Ni2Y7TeSe [#44] ([001] axis strained uniaxially by -0.5%) was studied in PBEsol (remark: doubtful: the average over energy may be far from the value at the Fermi level itself, and can even change the other way), where its mean density of states in a window of roughly ±0.4 eV centred on E_F equals 0.921 states/eV per atom.
Ni2IrWGe2 [#99] was studied in PBEsol, where its mean density of states in a window of roughly ±0.2 eV centred on E_F equals 0.729 states/eV per atom.
Within r2SCAN+rVV10, Ta5VRhSb [Pmm2] is found to have a mean density of states in a window of roughly ±0.2 eV centred on E_F of 0.949 states/eV per atom, a near-E_F spin polarization of 18.71 % and a largest atomic spin magnetic moment of 1.170 Bohr magnetons.
η′-Sn5Cu6 was studied in r2SCAN, where its enthalpy of formation equals 0.0 eV/atom. When it is measured, the formation enthalpy is -77.4 kJ/mol (η', 298 K).
ordered Ga0.8Al0.2P [#119] (P = 3 GPa) was studied in PBEsol, where its median energy of optical transitions equals 4.570 eV.
HfZr7C4P [R3m] was studied in LDA, where its mean density of states in a window of roughly ±0.4 eV centred on E_F equals 0.435 states/eV per atom.
Within PBEsol, AlPt2Ti [#225] is found to have an average volume per atom of 15 Å^3/atom.
Within HSE06, In3YN4 [#221] is found to have a calculated min. direct gap of 0.898 eV.
Within vdW-DF3-opt1, rock-salt lanthanum monosulfide is found to have an elastic stiffness constant C44 of 22.19 GPa, a polycrystalline Poisson's ratio ν (Hill average) of 0.296, a longitudinal sound velocity v_l (polycrystalline) of 5.043 km s⁻¹, a polycrystalline transverse sound velocity of 2.717 km s⁻¹ and a θ_D from elastic constants of 309.9 K. Experimentally, it has a Debye temperature of 276 K (calorimetric, low-temperature specific heat).
Ba3SiN3 [#148] was studied in MACE-MPA-0+D3(BJ) (machine-learned potential) (remark: without LO-TO splitting), where its highest-frequency Γ mode without LO–TO splitting equals 747 1/cm.
C4H7BrINS2 [#9] was studied in SCAN0, where its calculated band gap equals 4.5 eV.
In7Te10 [R32] (at 4.5 GPa) was studied in PBEsol, where its average volume per atom equals 31 Å^3/atom. As measured, In7Te10 (R32) at ambient pressure has a volume of 35.52 Å³/atom (diffraction).
Within PBEsol, Sn3Pb3Se5Te [P3m1] is found to have a ρ of 7.428 g/cm³, an average nearest-neighbor distance of 3.004 Å, an a-axis lattice constant of 4.289 Å, a lattice parameter c of 21.05 Å and an average of the 6 shortest interatomic distances from the Pb site of 3.070 Å.
Within PBEsol, Bi3Ca7O2 [#139] is found to have an elastic stiffness constant C33 of 40.52 GPa, an elastic stiffness constant C44 of 27.05 GPa, a polycrystalline Poisson's ratio ν (Hill average) of 0.274, a longitudinal sound velocity v_l (polycrystalline) of 3.763 km s⁻¹, a polycrystalline transverse sound velocity of 2.099 km s⁻¹ and a θ_D from elastic constants of 239.4 K.
AlFeRuRe [#216] was studied in PBEsol, where its ρ equals 11.77 g/cm³, its average nearest-neighbor distance equals 2.569 Å, its a-axis lattice constant equals 5.933 Å and its average of the 8 shortest interatomic distances from the Re site equals 2.569 Å.
Within HSE06, AlCo6Rh [#187] is found to have a magnetic moment per atom of 1.5 Bohr magnetons per atom.